Calculated properties

[PBE+D3(BJ)] 3R-MoS2 (R3m): mean atomic volume = 17 Å³ per atom; vs experimental value: volume = 17.68 Å³/atom (diffraction)
[PET-MAD-S 1.6 (machine-learned potential)] trigonal In1 N2 Sc1 (P3m1, no. 156): mean atomic volume = 15 Å³ per atom
[SevenNet-0 (machine-learned potential)] tetragonal Ir1 O2 (P42/mnm, no. 136): mean atomic volume = 11 Å³ per atom; vs experimental value: volume = 10.68 Å³/atom (diffraction)
[PET-MAD-S 1.6 (machine-learned potential)] orthorhombic As4 Au1 Ba4 Li1 Pt2 (Imm2, no. 44): mean atomic volume = 26 Å³ per atom
[PET-OMat-S (machine-learned potential)] D03 Cu3Al: mean atomic volume = 12 Å³ per atom
[PBEsol] 3C-AlN: mean atomic volume = 10 Å³ per atom; vs experimental value: AlN (P63mc): volume = 10.43 Å³/atom (diffraction)
[PET-OMat-S+D3(BJ) (machine-learned potential)] hexagonal Ca1 Cd1 Cl1 P1 (P-6m2, no. 187): mean atomic volume = 27 Å³ per atom
[PBEsol] orthorhombic Bi1 In2 Ni6 Sb1 (Pmm2, no. 25): mean atomic volume = 16 Å³ per atom
[EAM (force field)] tetragonal Al1 Co2 Fe1 (P4/mmm, no. 123): mean atomic volume = 12 Å³ per atom
[PBEsol] ScAl3O6 (R3): mean atomic volume = 9 Å³ per atom
[PBEsol] AlNi (P4/mmm) (remark: doubtful): mean atomic volume = 12 Å³ per atom; vs experimental value: AlNi (Pm-3m): volume = 11.96 Å³/atom (diffraction)
[PBEsol] monoclinic Pd1 Si2 Ti1 (P21/m, no. 11): mean atomic volume = 15 Å³ per atom